DFT results

| Compound | Symmetry | Case | Method | Result | measured |
|---|---|---|---|---|---|
| rhombohedral BiSb3Te6 | R3m | - | DFT-HSE06 | theoretical minimum vertical gap between the valence and conduction bands 0.54 eV | BiSb3Te6 (alloy, R-3m): band gap = 0.17 eV (FTIR absorption edge) |
| tetragonal Sr3LaO4 (strontium lanthanum oxide) | I4/mmm | (100) surface plane | DFT-r2SCAN | electron work function 2.96 eV | - |
| tetragonal KBiTi2O6 (potassium bismuth titanium oxide) | I4mm | - | DFT-HSE06 | theoretical energy gap 4.07 eV | K0.5Bi0.5TiO3 (alloy, P4mm): optical gap = 3.01 eV (ceramic, direct, (αhν)^2 plot, UV-visible Tauc plot) |
| monoclinic Mg2CrTi2O8 (magnesium chromium titanium oxide) | P21/c | - | r2SCAN+U | K0 182 GPa | - |
| orthorhombic ordered NiIn0.5Ga0.5 | Pmm2 | spin-orbit: if heavy | DFT-r2SCAN | phonon-limited resistivity along the most conductive direction at 300 K 3.74 uOhm cm; resistivity anisotropy ρ_max/ρ_min 8.56; ρph(77 K) from Ziman's formula (r2SCAN, with any SOC correction) 1.43 uOhm cm; phonon-limited TCR at 300 K (r2SCAN, including any SOC correction) 0.361 % per K; Drude momentum relaxation time of electrons at 300 K in r2SCAN, with any spin-orbit coupling correction included 19.5 fs; bare plasma frequency from the r2SCAN functional, after any correction for spin-orbit effects 5.26 eV | - |
| tetragonal zinc germanium phosphide (ZnGeP2) | P-4m2 | temperature: 300, grain: 20 | Boltzmann equation in PET-MAD, on a structure that the potential relaxed and DFT didn't | κC/(κP + κC) at 300 K (phonon BTE, ML potential) 0.00 %; τ_4ph⁻¹/τ_tot⁻¹ for heat-carrying phonons at T = 300 K (machine-learned potential, Boltzmann equation) 11.0 %; Λ at κ_cum/κL = 0.5 (MLP-based phonon BTE, 300 K) 468.0 nm; κL along a at 300 K (MLIP, BTE) 52.00 W/m-K; b-axis lattice thermal conductivity at 300 K (machine-learned interatomic potential, phonon BTE) 52.00 W/m-K; lattice thermal conductivity along the c axis at 300 K (BTE, MLIP) 47.03 W/m-K | ZnGeP2 (I-42d): thermal conductivity = 35 W/(m K) (single crystal, in the basal plane); ZnGeP2 (chalcopyrite, I-42d): thermal conductivity = 36 W/(m K) (single crystal, along c) |
| monoclinic PbSn2GeTe4 | Cm | temperature: 600, bands: hse06, carriers: electrons, doping: 19 | strained cells' stresses (r2SCAN+rVV10) | longitudinal modulus used as AMSET input 64 GPa | - |
| cubic Zr4Nb3Pb intermetallic | Im-3m | - | DFT-r2SCAN | ΔEf 0.04 eV per atom | - |